When a Si(Ge) center in Ge3Zr5 (#193) (1 in 12) is calculated with r2SCAN, the lattice parameter along the a axis is 8.074 angstrom, the c lattice constant is 5.616 angstrom, the average of the 11 shortest interatomic distances from the doping site is 2.943 angstrom and the lattice volume change on a per-atom basis is -0.237 %.
We ran HSE12 on SrZnBiH (P3m1) and found that its calculated electronic band gap is 1.33 eV.
We ran PBEsol on CuP2Zr (#129) and found that its calculated electronic band gap is 0.00 eV.
When a (010) slab of AgBi2FO3 (#11) (7.1 Å film) is calculated with LDA, the ionization energy is 5.46 eV.
We ran HISS on Ag3Au2Pd2 (#12) and found that its calculated electronic band gap is 0.00 eV.
We ran r2SCAN on AcLaSe2Te2Tl2 (#10) and found that its isotropic aggregate VS is 1.625 km s⁻¹ and its Debye temperature from elastic wave velocities is 161.5 K.
We ran r2SCAN on FeAl (Imma) and found that its DOS within ~0.2 eV of EF is 0.550 states/eV per atom, its mean carrier speed at the Fermi energy is 3.983 10⁵ m/s, its spin polarization near the Fermi level is -52.29 % and its maximum atom-resolved spin moment is 2.416 Bohr magnetons. In the lab, FeAl (Pm-3m) shows an ordered moment of 0 μB (for Fe).
When substitutional Be on the Ag site in chalcopyrite silver aluminum telluride (1 of 10 replaced) is calculated with r2SCAN (remark: doubtful: it includes the strain energy of another functional's geometry), the substitution energy E_sub is 1.47 eV.
When a (001) slab of MnSi2 (#139) (11.0 Å film) is calculated with HSE06, the DOS within ~0.2 eV of EF is 0.215 states/eV per atom, the spin polarization near the Fermi level is -33.95 % and the maximum atom-resolved spin moment is 2.830 Bohr magnetons.
When Ca2CoTeO6 (P21/c) is calculated with WC, the net magnetization is 0.30 μ_B/atom.
When a (001) slab of low cristobalite (O2Si) (8.8 Å film) is calculated with HSE06, the calculated electronic band gap is 5.44 eV. Measurements on bulk O2Si (hexagonal, P3121) find a band gap of 8.9 eV (direct).
We ran r2SCAN+rVV10 on a (11-20) slab of Cu2PdY4Zn (#166) (12.2 Å film) and found that its DOS within ~0.2 eV of EF is 0.728 states/eV per atom.